* SnPbSeTe (R3m, #160): CHGNet 0.3.0 (machine-learned potential) mean atomic volume 31.3 Å³ per atom
* CdZnGe2As4 (I-4, #82): PBEsol mean atomic volume 23.7 Å³ per atom
* WSiC2 (R3m, #160): PET-OMat-S (machine-learned potential) mean atomic volume 11.7 Å³ per atom
* Pb2HfSnO6 (Pmm2): PBEsol mean atomic volume 13.9 Å³ per atom
* HgCd2S2Se (P3m1, #156): Stillinger-Weber (force field) mean atomic volume 25.8 Å³ per atom
* In2PAs (P-4m2, #115): PBEsol mean atomic volume 27.3 Å³ per atom
* SnSi2Ge (P3m1, #156): optB88-vdW mean atomic volume 25.2 Å³ per atom
* GaSc2N3 (I4/mmm, #139): PET-OMat-S (machine-learned potential) mean atomic volume 11.1 Å³ per atom
* ScAlN2 (Pmmn): LDA mean atomic volume 9.6 Å³ per atom
* Sn3Ge5 (Cm, #8): PBE mean atomic volume 28.5 Å³ per atom
* rock-salt aluminium arsenide (Fm-3m, #225): PET-OMAD-S (machine-learned potential) mean atomic volume 18.0 Å³ per atom [experimental value: AlAs (F-43m): volume = 22.67 Å³/atom (diffraction)]
* WCu2S2Se2 (P2, #3): PET-OMat-S+D3(BJ) (machine-learned potential) mean atomic volume 21.8 Å³ per atom